r2SCAN predicts that the ZrTiSi₄(001) surface in C2/m (14.4-Å-thick slab) has a calculated band gap of 0.00 eV.

Experiment gives bulk GaN (P63mc) a band gap of 3.45 eV (298 K, direct). PBE gives the wurtzite GaN(101̄0) surface (5.5-Å-thick slab) a calculated band gap of 2.02 eV.

PBE0@PBE gives an isolated sheet of PbSnO₂ in Imma (number of layers: 1) a calculated band gap of 4.07 eV.

PBE+D3 gives LiInBr2I2 in P2/m a calculated band gap of 1.44 eV.

HSEsol predicts that CsTl3Sn2Cl12 in P-4m2 has a calculated band gap of 3.69 eV.

PBEsol gives PbFe2S3 in Cmcm a calculated band gap of 0.00 eV.

PBEsol predicts that GaIn₃Sb₂As₂ in Pmm2 has a calculated band gap of 0.00 eV.

HSE06 gives ZrTiS₆ in Pm a calculated band gap of 1.49 eV.

r²SCAN+D3(BJ) gives MgSn₂PbO₄ in I4mm a calculated band gap of 2.06 eV.

In the lab, GaSe (trilayer, P-6m2) shows a band gap of 2.3 eV (few layers, film, 3 layers, scanning tunnelling spectroscopy). GLLB-SC predicts that an isolated sheet of ε-GaSe (2 ML) has a calculated band gap of 2.44 eV.

PBEsol predicts that a sheet of Ta3Br4Cl4 has a calculated band gap of 0.00 eV.

PBE+D3(BJ) gives SiGe₃N₄O₂ in P1 a calculated band gap of 3.31 eV.

Experiment gives bulk GaSb (zincblende, F-43m) a band gap of 0.81 eV (4 K). LDA predicts that the zinc-blende GaSb(110) surface (6.5-Å-thick slab) has a calculated band gap of 0.00 eV.

PBEsol gives MgCrPBr in Pmm2 a calculated band gap of 0.00 eV.

HSE06+D3(BJ) predicts that the Be₂BiI(112̄0) surface in P3m1 (4.1-Å-thick slab) (remark: doubtful: the cells may differ in a second way, such as a distortion that only some of them made, so their differences needn't come from the stated change) has a calculated band gap of 2.88 eV.

HSE06@PBE gives the (100) surface of HgTeWO6 in P-421m (8.0 Å film) a calculated band gap of 3.73 eV.